First-principles data

tetragonal FePdCl4 (I-4, No. 82), AFM ↑↑↓↓ | WC | net magnetic moment μ: 0.00 μB/atom
rhombohedral SnNi5 (R32, No. 155), AFM stacking of FM (10-10) layers | AM05 | net magnetic moment μ: 0.00 μB/atom
cubic PtCo4Ti (F-43m, No. 216), biaxial ε∥ = -0.5%, (111) plane | OFR2 (remark: doubtful) | net magnetic moment μ: 0.93 μB/atom
wolframite-type MoNiO4, biaxial ε∥ = -3%, (001) plane | HLE17 | net magnetic moment μ: 0.33 μB/atom
Mn4NiAl5 (P4/mmm), +2% biaxial strain in the (100) plane | v2-sregTM | net magnetic moment μ: 1.00 μB/atom [experiment: unstrained Ni0.2Mn0.8Al (alloy, Pm-3m): saturation moment per atom 0.62 μB (4 K, vibrating sample magnetometry)]
SmNiSi (I41md) | HISS | net magnetic moment μ: 1.71 μB/atom
inverse Heusler CoFe2Ge, uniaxial [001] strain of +1% | DFT-PBEsol | net magnetic moment μ: 1.26 μB/atom [experiment: unstrained CoFe2Ge (F-43m): saturation moment per atom 1.25 μB (polycrystal, 5 K, SQUID magnetometry at 5 T)]
Mn2Ni4SiGe (P4/mmm) | optB88-vdW | net magnetic moment μ: 0.89 μB/atom
orthorhombic Au2U (Cmmm, No. 65) | BEEF-vdW | net magnetic moment μ: 0.00 μB/atom
B2 CoSi, uniaxially strained by +1.6% along [001], zero transverse strain | WC | net magnetic moment μ: 0.26 μB/atom
monoclinic MgAu3Mn (P21/m, No. 11), at the lattice parameters of MnAu3Al | r2SCAN+rVV10 | net magnetic moment μ: 0.85 μB/atom
hexagonal FeNi3 (P63/mmc, No. 194) | r2SCAN-L | net magnetic moment μ: 1.23 μB/atom [experiment: FeNi3 (Cu3Au type, Pm-3m): saturation moment per atom 1.2 μB (0 K, ordered state)]
Heusler GaMnCo2 (Fm-3m, No. 225), uniaxial [110] strain of -0.8% | MGGAC | net magnetic moment μ: 1.10 μB/atom [experiment: unstrained GaMnCo2 (Fm-3m): saturation moment per atom 1.035 μB (5 K, magnetometry)]
orthorhombic Pt6MnFe5 (Immm, No. 71) | DFT-PBEsol (remark: not the ground state) | net magnetic moment μ: 1.64 μB/atom
Ca2FeO3Cl (P4/nmm), -1% biaxial strain in the (001) plane | DFT-PBEsol | net magnetic moment μ: 0.56 μB/atom
monoclinic VYOSe2 (C2/m, No. 12), AFM stacking of FM (001) layers | BEEF-vdW | net magnetic moment μ: 0.01 μB/atom
LiFe2B2 (I4/mmm), on the lattice of MgFe2B2 | DFT-HSE06 | net magnetic moment μ: 0.00 μB/atom
Nb3Co2Al3 (P-62m) | optB88-vdW | net magnetic moment μ: 0.22 μB/atom
hexagonal Mn5Ge3 (P63/mcm, No. 193), biaxial ε∥ = +1.2%, (0001) plane | DFT-PBEsol | net magnetic moment μ: 1.57 μB/atom [experiment: unstrained Mn5Ge3 (Mn5Si3 type, P63/mcm): saturation moment per atom 1.56 μB]
VCo2Sn (Fm-3m) | DFT-HSE06 | net magnetic moment μ: 0.75 μB/atom [experiment: saturation moment per atom 0.302 μB (L2_1 Heusler)]
tetragonal InCoMn2N (P4/mmm, No. 123) | DFT-PBEsol | net magnetic moment μ: 0.67 μB/atom
orthorhombic Au5Mn (Pmmn, No. 59), biaxial ε∥ = +1.2%, (100) plane | DFT-PBEsol | net magnetic moment μ: 0.71 μB/atom
monoclinic Ni5Pd4PtFe2 (Pm, No. 6), biaxial ε∥ = +2.25%, (001) plane | SCAN | net magnetic moment μ: 1.00 μB/atom
β-USi2 (P6/mmm, No. 191), biaxial ε∥ = +3%, (10-10) plane | WC | net magnetic moment μ: 0.53 μB/atom